At the LDA+U level, copper(II) gallate (CuGa2O4) in Fd-3m (in the CuRh2O4 lattice) shows an average DOS within approximately ±0.4 eV of the Fermi level of 0.424 states/eV per atom, a spin polarisation in the vicinity of the Fermi level of -86.62 % and a largest local magnetic moment (spin contribution) of 0.543 μB.
At the DFT-PBE level, cubic CuRh2O4 (remark: doubtful) shows an average DOS within approximately ±0.4 eV of the Fermi level of 0.659 states/eV per atom and a spin polarisation in the vicinity of the Fermi level of -19.44 %.
At the vdW-DF-cx level, Ge6SiC5 in Cm (at 4 GPa) shows an average DOS within approximately ±0.4 eV of the Fermi level of 0.188 states/eV per atom.
According to DFT-PBEsol, Co3Pd2 in I4/mmm (ISPIN = 1) has an average DOS within approximately ±0.4 eV of the Fermi level of 2.348 states/eV per atom.
At the WC level, TiIr3O8 in C2/m shows an average DOS within approximately ±0.4 eV of the Fermi level of 0.411 states/eV per atom.
According to DFT-PBEsol, WNbSe2Te2 in P3m1 (remark: doubtful) has an average DOS within approximately ±0.4 eV of the Fermi level of 0.455 states/eV per atom.
At the DFT-PBE level, PbRuO4 in P-421m (-2% (100) biaxial strain) (remark: doubtful: the average over energy may be far from the value at the Fermi level itself, and can even change the other way) shows an average DOS within approximately ±0.4 eV of the Fermi level of 0.425 states/eV per atom.
According to vdW-DF-C09, Nb2S3Se in P-3m1 (P-3m1 order with 20% unlike pairs) (remark: doubtful) has an average DOS within approximately ±0.4 eV of the Fermi level of 0.695 states/eV per atom.
According to LAK, TaSiC2 in P3m1 has an average DOS within approximately ±0.4 eV of the Fermi level of 0.266 states/eV per atom.
According to DFT-PBEsol, NbWMo2S8 in Pmm2 (at 3 GPa) (remark: doubtful) has an average DOS within approximately ±0.4 eV of the Fermi level of 0.236 states/eV per atom.
According to DFT-PBE, trirutile iron tellurate (spin-polarized, FM) has an average DOS within approximately ±0.4 eV of the Fermi level of 0.422 states/eV per atom, a spin polarisation in the vicinity of the Fermi level of -46.93 % and a largest local magnetic moment (spin contribution) of 1.091 μB. Measurements on Fe2TeO6 (P42/mnm) find an ordered moment of 4.19 μB (powder, for Fe, 4.2 K, neutron diffraction).
According to DFT-PBE, MoO2 in P42/mnm (on the lattice of MnO2) has an average DOS within approximately ±0.4 eV of the Fermi level of 0.577 states/eV per atom.
According to DFT (LDA), TiIrO4 in P21/c has an average DOS within approximately ±0.4 eV of the Fermi level of 0.380 states/eV per atom.
According to vdW-DF-cx, LuSbBi in C2 has an average DOS within approximately ±0.4 eV of the Fermi level of 0.374 states/eV per atom.
At the PBE+D3 level, Ge2Si9C in P3m1 (+1.6% biaxial strain in the (0001) plane) shows an average DOS within approximately ±0.4 eV of the Fermi level of 0.080 states/eV per atom, an E_strain of 6.280 meV per atom and an average in-plane normal stress (+ tensile, − compressive) of 3.154 GPa.
At the SCAN level, InGaTe2 in P4/ncc shows an average DOS within approximately ±0.4 eV of the Fermi level of 0.092 states/eV per atom.
At the PW91 level, TiNb2N3 in C2/m (atomic ordering with Immm symmetry) shows an average DOS within approximately ±0.4 eV of the Fermi level of 0.455 states/eV per atom.
According to WC, NdGa3 in Pm-3m (-0.8% biaxial strain in the (001) plane) has an average DOS within approximately ±0.4 eV of the Fermi level of 1.450 states/eV per atom and a largest local magnetic moment (spin contribution) of 3.184 μB.
At the DFT-PBE level, HfTa3O8 in C2/m shows an average DOS within approximately ±0.4 eV of the Fermi level of 0.448 states/eV per atom.
According to DFT-PBE, HfNbSn2O8 in P-4m2 (remark: doubtful) has an average DOS within approximately ±0.4 eV of the Fermi level of 0.249 states/eV per atom.
According to r2SCAN+SOC, MoW4Ge3Si7 in Cm has an average DOS within approximately ±0.4 eV of the Fermi level of 0.128 states/eV per atom.
According to AM05, PtNi4CuAl6 in Pm has an average DOS within approximately ±0.4 eV of the Fermi level of 0.328 states/eV per atom.
According to DFT-r2SCAN, Co3Ni2Si10 in C2/m (uniaxially strained by -3% along [100]) has an average DOS within approximately ±0.4 eV of the Fermi level of 0.202 states/eV per atom, an E_strain of 10.18 meV per atom and a σ_uniaxial (tensile > 0) of -8.911 GPa.
At the DFT-r2SCAN level, Te2MoO9 in P4/mmm shows an average DOS within approximately ±0.4 eV of the Fermi level of 0.152 states/eV per atom.